## CsInSe2 (#15)
r²SCAN results
atomic volume: 38 A^3/atom

## NaZnAs (P-6m2)
vdW-DF3-opt2 results
atomic volume: 22 A^3/atom

## InGaAl4P2Sb4 (#8)
r²SCAN+SOC results
atomic volume: 27 A^3/atom

## LaTi2Zn4 (#139)
SOGGA results
atomic volume: 17 A^3/atom

## disodium peroxide (NaO) (#194)
r²SCAN results
atomic volume: 12 A^3/atom
experiment: NaO (P-62m): volume 12.48 Å³/atom (diffraction)

## Hf2Ti2CN3 (P4mm)
HSE06 results
atomic volume: 11 A^3/atom

## sodium aluminium hydride (NaAlH4) (#63)
PBEsol results
atomic volume: 13 A^3/atom
experiment: NaAlH4 (I41/a): volume 11.92 Å³/atom (diffraction)

## HfSn2O6 (#162), uniaxial [0001] strain of +2.4%
N12 results
atomic volume: 12 A^3/atom

## SrAg2GaSn (#107)
HISS results
atomic volume: 24 A^3/atom

## Sb3Al2PAs4 (R3m)
PBEsol results
atomic volume: 28 A^3/atom

## Zr4CN3 (#10)
HSE06 results
atomic volume: 12 A^3/atom

## Ti2VB2 (#127)
r²SCAN results
atomic volume: 11 A^3/atom